| compound | space group | case | functional | remark | result | lab value |
|---|---|---|---|---|---|---|
| L10 FePd | P4/mmm | - | MEAM (force field) | - | volume per atom 14 Å3/atom | - |
| RuCuZn2 | P4/mmm | - | DFT (PBEsol) | - | near-Fermi-level density of states (DOS, window half-width ≈ 0.4 eV) 0.595 states/eV per atom; configurational energy (Fm$\bar{3}$m ordering taken as zero) 7.705 meV atom⁻¹ | - |
| Sc$_{4}$Au$_{3}$Cu | P4/mmm | - | MACE-MPA-0 (machine-learned potential) | - | Hill shear modulus 39.75 GPa; Hill Young's modulus E$_{H}$ 102.8 GPa; elastic stiffness constant C$_{11}$ 124.1 GPa; elastic stiffness constant C$_{12}$ 60.25 GPa; elastic stiffness constant C$_{13}$ 62.70 GPa; elastic stiffness constant C$_{33}$ 126.1 GPa | - |
| RhNiCu$_{2}$Al$_{4}$ | Amm2 | - | SevenNet-l3i5 (machine-learned potential) | doubtful: it relaxed to a cell whose proportions differ from the given one's by over 8% | volume per atom 13 Å3/atom | - |
| RuZrNbN2 | R3m | - | PET-OMat-S (machine-learned potential) | - | volume per atom 13 Å3/atom | - |
| CSi$_{5}$ | R32 | +1% biaxial strain in the (0001) plane | GFN1-xTB (tight binding) | - | strain energy 2.395 meV atom⁻¹; half-trace of the in-plane stress tensor (compression negative) 2.154 GPa | - |
| CsSrH3 | Pm-3m | +2% uniaxial strain along [001] | DFT-LDA | - | softest optical mode frequency at q = 0 (negative if unstable) 62.96 1/cm; one-third of the trace of the high-frequency dielectric tensor 3.595; polarization-averaged long-wavelength refractive index 1.896; optical birefringence (extraordinary minus ordinary) 0.003 | - |
| alpha-Mn$_{2}$O$_{3}$ | Ia$\bar{3}$ | - | DFT-LDA | - | volume per atom 10 Å3/atom | volume = 10.43 Å³/atom (diffraction) |
| LuSi$_{2}$ | I4$_{1}$/amd | - | PET-MAD-S 1.6 (machine-learned potential) | - | formation energy from the elements -0.5 eV per atom | - |
| Ba$_{3}$Pb$_{5}$O$_{8}$ | I4mm | - | TASK | - | direction-averaged hole mass m$_{h}$ (harmonic mean) 2.108 mₑ | - |
| TiCu$_{3}$Al$_{8}$ | C222 | - | DFT (PBEsol) | - | volume per atom 16 Å3/atom | - |
| MoPt4Ni4 | I4/mmm | - | HSE06 hybrid DFT | - | formation energy from the elements 0.0 eV per atom | - |
| LiMnAs | P4/nmm | - | PBEsol+DMFT | not the ground state | largest lasting magnetic moment of any d shell in the paramagnetic regime 3.030 Bohr magnetons; max. instantaneous d moment 3.294 Bohr magnetons | - |
| Hf$_{3}$Zr$_{3}$FeBi$_{2}$ | P$\bar{6}$2m | - | AM05 | - | volume per atom 21 Å3/atom | - |
| CrOCl | - | sheet, +1% uniaxial strain in its plane, at right angles to a shortest lattice vector | PET-OMat-S (machine-learned potential) | - | strain energy 1.080 meV atom⁻¹; uniaxial stress as force per unit width (positive for tension) 1.575 N/m | - |
| Nb2TaC2 | C2/c | - | PET-OMat-S (machine-learned potential) | - | formation energy from the elements -0.6 eV per atom | - |